Calculated properties

BaAgP (P$\bar{6}$m2), -4.5% uniaxial strain parallel to [0001]
functional: PBEsol
V/N: 24.4 Å³/atom
experimental value: unstrained BaAgP (P63/mmc): volume 25.76 Å³/atom (diffraction)

ScGa$_{2}$AlN$_{4}$ (Cmmm), +3% biaxial strain parallel to (010)
functional: PBEsol on HSE06 bands with spin–orbit coupling
remark: doubtful
electron mobility averaged over all directions at room temperature: 448.2 cm² V⁻¹ s⁻¹
average electron mobility in the strained plane at room temperature: 440.0 cm² V⁻¹ s⁻¹
mobility of electrons along the normal to the strained plane at room temperature: 464.7 cm² V⁻¹ s⁻¹

IrPt5 (C2/m)
functional: PBEsol
density of states within about 0.2 eV of the Fermi energy: 1.595 states/eV per atom

epsilon-FeSi
functional: MN12-SX
calculated min. direct gap: 1.959 eV
experimental value: smallest direct gap 0.07 eV (cubic FeSi (B20), single crystal, 7 K, spectroscopic ellipsometry)

Ni$_{2}$CuGa$_{4}$ (I4/mmm)
functional: SevenNet-l3i5 (machine-learned potential)
Hill shear modulus: 23.87 GPa
E$_{VRH}$: 67.08 GPa
elastic stiffness constant C$_{11}$: 127.0 GPa
elastic stiffness constant C$_{12}$: 113.4 GPa
elastic stiffness constant C$_{13}$: 107.2 GPa
elastic stiffness constant C$_{33}$: 157.4 GPa

Ag$_{4}$AuSn (C2), -1.2% uniaxial strain parallel to [001]
functional: BEEF-vdW
V/N: 19.5 Å³/atom

SnSi$_{3}$ (Pmma), -3% axial strain along [001] at fixed cross-section
functional: optB86b-vdW
density of states within about 0.2 eV of the Fermi energy: 0.114 states/eV per atom

TiSn$_{3}$S$_{8}$ (P2/m)
functional: r²SCAN+rVV10
average electron effective mass: 0.74 m_0

RaBi2O6 (P-31m)
functional: LDA
remark: doubtful
hole eff. mass (directional harmonic avg.): 1.923 m_0

SrMg$_{2}$La (P4/mmm)
functional: HSE06
density of states within about 0.2 eV of the Fermi energy: 0.719 states/eV per atom

L12 MnNi$_{3}$, +2% axial strain along [110] at fixed cross-section
functional: r2SCAN
remark: without LO-TO splitting
highest Γ-point phonon frequency: 289 cm^-1

SrPdAl$_{3}$ (Fmm2)
functional: r²SCAN+SOC
density of states within about 0.4 eV of the Fermi energy: 0.421 states/eV per atom

Ga$_{4}$TeS$_{3}$H$_{4}$ (P1)
functional: HSE06+D3(BJ)
B$_{0}$: 18 GPa

LaYCuZn (P4mm)
functional: PBEsol
lowest zone-center optical phonon frequency (negative if imaginary): 76.97 cm^-1

Lu2Si2O7 (Fd-3m)
functional: r²SCAN+rVV10
E$_{f}$: -3.45 eV/atom

AuAlS$_{2}$ (R$\bar{3}$m)
functional: r2SCAN
hole eff. mass (directional harmonic avg.): 0.624 m_0

Ba$_{2}$Sr$_{4}$Se$_{3}$Te$_{3}$ (C2/m)
functional: r2SCAN
ε$_{∞}$ (isotropic average): 5.080
long-wavelength index of refraction (isotropic average): 2.254

ZrPd2O6 (P-31m), +1% uniaxial strain along [1-100], other dimensions held
functional: PBEsol
E(ε) − E(0): 1.204 meV/atom
longitudinal stress in uniaxial tension (+) or compression (−): 3.436 GPa

MgGeO$_{3}$ (P2$_{1}$/m)
functional: HSE06+D3
cell parameter a: 5.521 Å
lattice parameter b: 2.974 Å
c-axis length: 7.464 Å
mass density: 3.965 g/cm^3
mean NN distance: 1.785 Å
lattice parameter β (conventional cell): 97.88 deg
experimental value: MgGeO3 (ilmenite, R-3): density 4.97 g/cm³

stannite Cu$_{2}$HgSnS$_{4}$, +1.5% biaxial strain parallel to (001)
functional: MACE-MPA-0 (machine-learned potential)
remark: without LO-TO splitting
highest Γ-point phonon frequency: 311 cm^-1

MnPd2Cu (Fm-3m)
functional: MACE-MPA-0 (machine-learned potential)
E$_{f}$: -0.23 eV/atom

rhombohedral Mg5SSeTe3 (R3m, No. 160), -1.6% [0001] uniaxial strain
functional: LDA
E(ε) − E(0): 1.177 meV/atom
longitudinal stress in uniaxial tension (+) or compression (−): -0.770 GPa

Ga3AlN4 (I-42m), -3% uniaxial strain along [001]
functional: GFN1-xTB (tight binding)
lowest zone-center optical phonon frequency (negative if imaginary): 126.8 cm^-1

TiW (Cmmm)
functional: r2SCAN
aggregate shear-wave velocity V$_{S}$: 2.236 km s⁻¹
Debye temperature derived from elastic moduli: 297.4 K

TiMnRhGe (F$\bar{4}$3m)
functional: r2SCAN
remark: without LO-TO splitting
highest Γ-point phonon frequency: 266 cm^-1

ZrHfN$_{2}$ (Pmmn)
functional: PBEsol
resistivity ρ at 300 K: 12.9 μΩ·cm

Pb$_{4}$Se$_{2}$TeS (Cm)
functional: LDA
B$_{0}$: 55 GPa

1T-SnSe2 (P-3m1), +1.5% biaxial strain in the (0001) plane
functional: GW (G0W0 from HSE06)
calculated band gap: 1.39 eV
experimental value: unstrained SnSe2 (P-3m1): band gap 1.02 eV

FeTaO$_{4}$ (I$\bar{4}$m2)
functional: PBEsol+SOC
largest atomic spin magnetic moment: 3.719 Bohr magnetons
largest single-atom μ$_{orb}$ (magnitude): 0.026 Bohr magnetons
experimental value: FeTaO4 (P42/mnm): ordered moment 2.96 μB (for Fe, 77 K)

Mg$_{2}$ZnAs$_{2}$ (P3m1), -2.25% biaxial strain parallel to (0001)
functional: LDA
E(ε) − E(0): 9.750 meV/atom
average in-plane stress (σ$_{xx}$ + σ$_{yy}$)/2 (tensile > 0): -3.730 GPa

Hf$_{2}$NSe (P6$_{3}$/mmc)
functional: SevenNet-0 (machine-learned potential)
remark: without LO-TO splitting
highest Γ-point phonon frequency: 374 cm^-1

LaYPdCu (Amm2)
functional: optB88-vdW
V/N: 23.7 Å³/atom